With PBE, we obtain for Ag (metallic silver) a C44 of 41.99 GPa, an unscreened plasma energy averaged over polarisation directions of 8.975 eV, an orientationally averaged ρλ figure of merit of 8.682 10⁻¹⁶ Ω m², a Voigt-Reuss-Hill Poisson ratio ν_VRH of 0.362, a longitudinal sound velocity v_l (polycrystalline) of 3.583 km/s and a shear sound speed (polycrystalline) of 1.664 km/s. When Ag (Fm-3m) is measured, the C44 is 45.4 GPa (cubic, 298 K), the plasma energy is 8.9 eV (Drude fit to optical data), the Poisson's ratio is 0.37 (fcc, 298 K), the longitudinal speed of sound is 3.607 km/s (0.99 fine) and the transverse speed of sound is 1590 m/s, or 1.59 km/s (from measured elastic properties).
Calculations on NaCl-type lanthanum monosulphide (+2% biaxial strain in the (001) plane) with r²SCAN yield a ρλ perpendicular to the c-axis of 12.11 10⁻¹⁶ Ω m², a (ρλ)_c of 10.92 10⁻¹⁶ Ω m², an energy relative to the unstrained structure of 13.23 meV atom⁻¹ and an average in-plane stress (tensile positive) of 3.901 GPa.
With PBEsol, we obtain for CaPb₃ (#221) a unit-cell parameter a of 4.859 Å, a ρ of 9.579 g/cm3 and a ⟨d_NN⟩ of 3.436 Å. Measurements on it find a = 4.891 Å (AuCu3 type).
Calculations on 3C-SiC (F-43m) (+2% uniaxial strain along [110]) with rSCAN (remark: doubtful: the result may have an error that comes from the set-up or the analysis) yield an electron band mass of 0.30 m0. When unstrained SiC (zincblende, F-43m) is measured, the electron mass is 0.31 m_e.
With PBE, we obtain for hexagonal hafnium diboride a volume of 9.9 Å³ per atom. Experimentally, HfB2 (P6/mmm) has a volume of 9.90 Å³/atom (diffraction).
With PBEsol, we obtain for ordered Mg₀.₅Zn₀.₅Se (#156) a C13 of 37.25 GPa, a C33 of 96.53 GPa, a C44 of 15.25 GPa, a Voigt-Reuss-Hill Poisson ratio ν_VRH of 0.346, a longitudinal sound velocity v_l (polycrystalline) of 4.354 km/s and a shear sound speed (polycrystalline) of 2.114 km/s.
With GFN1-xTB (tight binding), we obtain for ordered Ge₀.₅Si₀.₅C (#160) (-3.6% biaxial strain in the (11-20) plane, other dimensions held) a calculated direct band gap of 1.943 eV.
Calculations on TaWRuC (#187) with PBEsol yield a lowest optical-branch frequency at the BZ center (negative for an imaginary mode) of 47.91 1/cm, a ρ_ab (phonon-limited, 300 K) of 29.75 μΩ cm, a phonon-induced electrical resistivity in the c direction at 300 K of 52.02 μΩ cm, an electron-phonon coupling constant λ of 0.643 and an electronic mean free path at T = 300 K of 3.221 nm.
With rigid-ion Morse (force field), we obtain for β-cristobalite silicon(IV) oxide (#122) (remark: doubtful) a volume of 17.0 Å³ per atom. Experiment gives SiO2 (P3121) a volume of 12.62 Å³/atom (diffraction).
With r²SCAN, we obtain for rock-salt NbC (Fm-3m) a volume of 11.2 Å³ per atom. In the lab, it shows a volume of 11.16 Å³/atom (diffraction).
Calculations on LiGa (Fd-3m) with PBE (remark: doubtful) yield a DOS within ~0.2 eV of E_F of 0.156 states/eV per atom.
Calculations on YCuAs₂ (#129) with PBEsol yield a B_0 of 100 GPa.